orthorhombic In7NP3As3 [Imm2] (+0.75% biaxial strain in the (001) plane) was studied in GFN1-xTB (tight binding), where its volume per atom equals 25.6 A^3/atom.
Within revTPSS, cubic Pd3Ge [Pm-3m] is found to have a Fermi-surface average of vF of 2.517 10⁵ m/s.
Ru4GeSi [P-6m2] was studied in GGA-PBE, where its DOS within ~0.2 eV of EF equals 1.296 states/eV per atom, its spin polarisation in the vicinity of the Fermi level equals -34.04 % and its largest single-site spin moment (m_max) equals 0.635 Bohr magnetons.
Within rev-vdW-DF2, hexagonal ZrMoS4 [P-6m2] is found to have a volume per atom of 20.0 A^3/atom.
A 2D sheet of molybdenum(IV) telluride (+1.5% uniaxial strain in its plane, at right angles to a shortest lattice vector) was studied in Stillinger-Weber (force field), where its E_strain equals 2.058 meV atom⁻¹ and its uniaxial stress (tension positive) equals 1.187 N/m.
Within GGA-PBEsol, PtPdNi2Si4 [Pm] is found to have a ΔEf of -0.61 eV atom⁻¹.
rhombohedral In2GaAlAs4 [R3m] (-2.25% uniaxial strain along [0001]) was studied in LDA, where its volume per atom equals 24.6 A^3/atom.
Mg2ZnO3 [P-3m1] (+1.2% biaxial strain in the (0001) plane) was studied in rigid-ion Morse (force field), where its volume per atom equals 9.5 A^3/atom.
orthorhombic lanthanum nickel dicarbide [Amm2] was studied in WC, where its DOS within ~0.2 eV of EF equals 0.525 states/eV per atom and its Fermi-surface average of vF equals 2.898 10⁵ m/s.
wurtzite BeO [P63mc] (-1.5% uniaxial strain along [0001]) was studied in GGA-PBEsol, where its ε(0) equals 7.0. Measurements on unstrained BeO (P63mc) find a static permittivity of 6.8 (ceramic, at 1 MHz).
Within GGA-PBE, tetragonal hafnium(IV) silicate [P-4m2] (remark: doubtful) is found to have a mean NN distance of 1.893 Å, a c of 5.590 Å and an average nearest-neighbor distance at the 4-coordinate Si site of 1.829 Å.
Within AM05, a 2D sheet of ZrVAs2Cl2 is found to have a calculated bandgap energy of 0.00 eV.
Within GGA-PBEsol, orthorhombic Pb3ZrTi2O9 [Pmm2] is found to have a volume per atom of 13.3 A^3/atom.
hexagonal AlBNP [P-6m2] (+1% biaxial strain in the (0001) plane) was studied in PET-OMat-S+D3(BJ) (machine-learned potential), where its E_strain equals 5.297 meV atom⁻¹ and its mean in-plane stress (negative in compression) equals 5.864 GPa.
Within GFN1-xTB (tight binding), TiS2 [P63/mmc] is found to have a DOS within ~0.2 eV of EF of 0.431 states/eV per atom and an E − E(Fd-3m) of 96.48 meV atom⁻¹.
Within HSE03, tetragonal zirconium titanate [P-4m2] is found to have a calculated direct gap Eg,dir of 3.767 eV. Measurements on ZrTiO4 (alloy, Pbcn) find a band gap of 3.65 eV (diffuse reflectance at room temperature).
zinc-blende gallium(III) antimonide [F-43m] (+1.6% uniaxial strain along [001]) was studied in GGA-PBE, where its volume per atom equals 30.5 A^3/atom.
Within GGA-PBEsol, B2 CuZr (-2% biaxial strain in the (111) plane) is found to have a volume per atom of 16.5 A^3/atom.
AlB2-type YB2 [P6/mmm] (-2% biaxial strain in the (0001) plane) was studied in r²SCAN, where its DOS within ~0.2 eV of EF equals 0.300 states/eV per atom, its Fermi-surface average of vF equals 6.497 10⁵ m/s and its mean in-plane stress (negative in compression) equals -8.178 GPa.
Within LDA, γ-titanium monoaluminide [P4/mmm] is found to have a DOS within ~0.2 eV of EF of 0.854 states/eV per atom, a Fermi-surface average of vF of 3.862 10⁵ m/s and an E − E(P-6m2) of -175.1 meV atom⁻¹.
Within LDA, Cd3S2Se [C2] is found to have a calculated bandgap energy of 0.41 eV.
orthorhombic Nb2AsP [Imm2] (-1% biaxial strain in the (001) plane) was studied in GGA-PBE, where its volume per atom equals 16.7 A^3/atom.
tetragonal Al4PSbAs2 [I-4] (+1.6% biaxial strain in the (001) plane) was studied in GGA-PBEsol (remark: doubtful), where its ε(0) equals 12.2.
monoclinic PbSi5N8 [Pm] was studied in PET-MAD-S 1.6 (machine-learned potential), where its K0 equals 170 GPa.
rhombohedral palladium [R-3m] was studied in GGA-PBEsol, where its lowest zone-center optical phonon frequency (negative if imaginary) equals 65.58 cm-1.
antiperovskite Mn3AlN [Pm-3m] was studied in GGA-PBEsol, where its magnetic moment per atom equals 0.57 μB per atom.
monoclinic WMoO6 [P2_1/m] (at 4 GPa) was studied in GGA-PBEsol (remark: doubtful: the gap is so narrow that the bands may be crossed or inverted), where its calculated bandgap energy equals 0.02 eV.
Within GGA-PBEsol, PtPdSi2 [Pmn21] (+2.4% biaxial strain in the (100) plane, other dimensions held) is found to have a mean NN distance of 2.453 Å, a shortest Si–X distance (X in the first shell) of 2.443 Å and a first-shell Si bond distance (max.) of 2.889 Å.
tetragonal BiSi2TaO8 [I-4m2] was studied in HSE06@PBE, where its calculated bandgap energy equals 3.12 eV.
Within PET-OMat-S (machine-learned potential), cubic CsBaI3 [Pm-3m] is found to have a longitudinal wave velocity of the polycrystalline aggregate of 2.118 km/s, a polycrystalline shear wave velocity of 1.005 km/s and an elastic-constant Debye temperature TD of 84.79 K.
Within GGA-PBEsol, ZnNiFe4O8 [R3m] (remark: doubtful: a reported test of magnetic order or of stability may not show what is said of it) is found to have a magnetic moment per atom of 0.43 μB per atom. Experimentally, Zn0.5Ni0.5Fe2O4 (alloy, spinel, Fd-3m) has a saturation moment per atom of 0.714 μB (low temperature).
Within PBE+U, Ni4W3MoO16 [C2] is found to have a magnetic moment per atom of 0.00 μB per atom.